PBEsol predicts that the Ta-Ir-Co compound Ta2Ir5Co in Amm2, no. 38 (under biaxial strain of +0.5% in the (001) plane) has a volume of 14.3 Å³ per atom.

r2SCAN predicts that the Ag-Au-Al compound Ag3Au5Al6 in Amm2, no. 38 (pressure: 5 GPa) has a volume of 15.8 Å³ per atom.

PET-OMAD-S (machine-learned potential) gives the lead mercury telluride Pb3HgTe4 in P4/mmm, no. 123 a volume of 31.9 Å³ per atom.

r²SCAN+D3(BJ)-ATM predicts that C3H8ClNO4 in P21/c, no. 14 (pressure: 1 GPa) has a volume of 8.5 Å³ per atom. Experiment gives C3H8ClNO4 (P21/c) at ambient pressure a volume of 9.71 Å³/atom (293 K, diffraction).

r2SCAN gives the manganese mercury selenide MnHg3Se4 in P-43m, no. 215 (AFM, alternating (110) planes) a volume of 28.4 Å³ per atom.

HISS gives the lanthanum manganese iridium phosphide La2MnIr3P4 in P-4m2, no. 115 a volume of 16.4 Å³ per atom.

PBEsol gives Rb2MnF6 in P63mc (spins alternating (0001) planes) a volume of 16.2 Å³ per atom. As measured, Rb2MnF6 (P63mc) has a volume of 15.67 Å³/atom (diffraction).

EAM (force field) predicts that the Fe-Pt-Ni compound Fe2PtNi5 in Cmmm, no. 65 (under biaxial strain of +0.5% in the (001) plane) has a volume of 11.3 Å³ per atom.

PET-OMat-S (machine-learned potential) gives the Cu-Au-Ag-In compound CuAu2AgIn2 in R3m, no. 160 a volume of 21.9 Å³ per atom.

PBEsol gives the V-Cu-Sn compound VCuSn2 in P4/mmm, no. 123 (remark: not the ground state; doubtful) a volume of 17.3 Å³ per atom.

PBEsol gives Zr2Cr2CN3 in Imm2, no. 44 (spin polarisation off) a volume of 10.3 Å³ per atom.

r²SCAN+D3(BJ) predicts that SnSe2 (stannic selenide) in R-3m, no. 166 has a volume of 26.7 Å³ per atom. As measured, SnSe2 (P-3m1) has a volume of 25.73 Å³/atom (diffraction).

PET-OMat-S (machine-learned potential) gives Co3CuAl3 in R3m (-1.5% uniaxial strain along [0001]) a volume of 12.6 Å³ per atom.

PBEsol gives the Nb-V-Pd compound NbVPd10 in C2/m, no. 12 a volume of 14.5 Å³ per atom.

OFR2 predicts that WCo4Ga3 in P4/mmm has a volume of 11.7 Å³ per atom.

r2SCAN predicts that the W-Al compound W3Al in P4/mmm, no. 123 has a volume of 15.6 Å³ per atom.